Formula; Space group; experiment; Theory; Result
Li2GeO3; Cmc21; volume 10.66 Å³/atom (diffraction); HSE06; mean atomic volume 10.6 Å^3/atom
Sr2CoO3F; Fmm2, orthorhombic; Sr2CoO3F (alloy, I4/mmm): ordered moment 3.18 μB (for Co, 3 K, neutron powder diffraction); r2SCAN+U+rVV10; "maximum on-site magnetic moment 2.86 Bohr magnetons; spontaneous magnetization 0.00 T; min(E_non-FM) − EFM -151 meV per magnetic atom"
GdBe2; Fd-3m, cubic; -; PBE; "calculated density 6.42 g/cc; signed distance to the hull of all other phases (positive above) 234 meV per atom; E_coh per atom 3.61 eV per atom; DOS at EF 0.42 per eV per atom"
YAgGe; P63mc; -; PBE; "calculated density 6.98 g/cc; E_coh per atom 4.11 eV per atom; DOS at EF 0.13 per eV per atom"
Tl2PbHfS4; P2/m, monoclinic; -; HSE06; computed E_gap 0.62 eV
Be3O(P2O7); R3m; -; r2SCAN+rVV10; mean atomic volume 12.0 Å^3/atom
MgZnO2; I41/amd, tetragonal; -; PBE; bulk modulus 157 GPa
C2H8B6O9; P3121, trigonal; -; r2SCAN+rVV10; "calculated density 1.36 g/cc; signed distance to the hull of all other phases (positive above) 44 meV per atom; E_coh per atom 5.51 eV per atom"
ScTiCu2; P4/mmm, tetragonal; -; PBE; mean atomic volume 15.9 Å^3/atom
CsNa2TaS4; Ama2; -; r2SCAN+rVV10; mean atomic volume 34.1 Å^3/atom
Ca2NpF8; I4/mmm, tetragonal; -; r²SCAN; "shear elastic modulus 27 GPa; tensile modulus 71 GPa"
MnBO3; R-3; -; r2SCAN+U; bulk modulus 162 GPa